Calculated properties

Q: What does SevenNet-l3i5 (machine-learned potential) give for MnRuPt<sub>6</sub> [Fm-3m]?
A: The mean atomic volume is 15.2 Å³ per atom.

Task: estimate the r2SCAN result for Cd6 S1 Se4 Te1 [C2/m].
Answer: mean atomic volume 23.5 Å³ per atom

Q: What does PBEsol give for TiMnPd6 [P4/mmm]?
A: The mean atomic volume is 14.4 Å³ per atom.

Q: What does MACE-MPA-0 (machine-learned potential) give for rutile niobium dioxide [P4<sub>2</sub>/mnm]?
A: The mean atomic volume is 12.2 Å³ per atom.
Measurements on NbO2 (I41/a) find a volume of 11.72 Å³/atom (diffraction).